Computed values

With LDA, we obtain for a sheet of As2Se3 (+1.2% uniaxial strain along a shortest lattice vector) a computed band gap of 0.6 eV.
Calculations on β-CuI (P-3m1) with LDA yield a volume of 25 Å³ per atom. In experiments on CuI (F-43m), the volume is 29.08 Å³/atom (diffraction).
With GGA-PBEsol, we obtain for Ge3Si11 (Imm2) (at 6 gigapascals) a longest distance from Ge to its first shell of neighbours of 2.344 Å and a change in volume of -5.784 %.
Calculations on ScYAlN3 (Imm2) with GGA-PBEsol yield a density of 4.905 g/cm³, a mean distance to the nearest neighbour of 2.153 Å, a lattice constant a of 3.142 Å, a lattice constant b of 4.630 Å, a lattice constant c of 9.442 Å and a mean distance from the Y site to its 6 nearest neighbours of 2.325 Å.
With GLLB-SC, we obtain for hexagonal GaP a computed smallest direct gap of 2.250 eV. In experiments on GaP (wurtzite, P63mc), the band gap is 2.13 eV (nanostructure, 4 K).
With GGA-PBEsol, we obtain for Ta3NiC4 (Immm) a computed band gap of 0.0 eV.
With AM05, we obtain for Ta2W3C2N3 (Pm) a formation energy of -0.8 eV per atom.
Calculations on LiLaTi2O6 (P4/mmm) with r²SCAN yield a density of 4.825 g/cm³, a mean distance to the nearest neighbour of 2.079 Å, a lattice constant a of 3.853 Å, a lattice constant c of 7.825 Å and a mean distance from the Li site to its 12 nearest neighbours of 2.796 Å.
With r²SCAN, we obtain for NiZn (R-3m) (initially CuPt-type) (remark: doubtful: it includes the strain energy of another functional's geometry) an energy relative to the CsCl type structure of 118.1 meV/atom.
Calculations on Mo3CrN4 (P-6m2) (-0.8% (0001) biaxial strain) with optB88-vdW yield a density of states within about 0.2 eV of the Fermi level of 0.505 states/eV per atom.
Calculations on Bi2TiAlO6 (P4/mmm) with CHGNet 0.3.0 (machine-learned potential) yield a volume of 12 Å³ per atom.
Calculations on rutile GeO2 (P4_2/mnm) (+1.5% [001] uniaxial strain) with GGA-PBEsol yield a lattice constant a of 4.403 Å, a lattice constant c of 2.930 Å, a density of 6.118 g/cm³, a mean distance to the nearest neighbour of 1.899 Å, a shortest distance from O to its first shell of neighbours of 1.899 Å and a longest distance from O to its first shell of neighbours of 1.905 Å. Experimentally, unstrained GeO2 (tetragonal, P42/mnm) has a = 4.396, c = 2.863 Å. Experimentally, unstrained GeO2 (α, tetragonal, P42/mnm) has a density of 6.239 g/cm³ (293 K).
With r2SCAN+D3(BJ), we obtain for Bi3Sb3Se4S2 (P3m1) (at 4.5 gigapascals) a lattice constant a of 4.027 Å, a lattice constant c of 21.80 Å, a density of 7.443 g/cm³, a mean distance to the nearest neighbour of 2.803 Å, a shortest distance from Se to its first shell of neighbours of 2.785 Å and a longest distance from Se to its first shell of neighbours of 3.020 Å.
With GGA-PBE, we obtain for Mn3TeO6 (R-3) (+2% (0001) biaxial strain) (remark: not the ground state) a strain normal to the (0001) plane of -2.143 %.
Calculations on Fe2CuPt3Ni2 (Pmmm) with TPSS (remark: not the ground state) yield a density of states within about 0.2 eV of the Fermi level of 0.798 states/eV per atom, a spin polarisation near the Fermi level of -53.26 % and a largest spin moment on one atom of 3.075 μB.
Calculations on Cd3ZnS4 (P3m1) (-2.4% (0001) biaxial strain) with HSE06@PBE yield a computed smallest direct gap of 2.262 eV.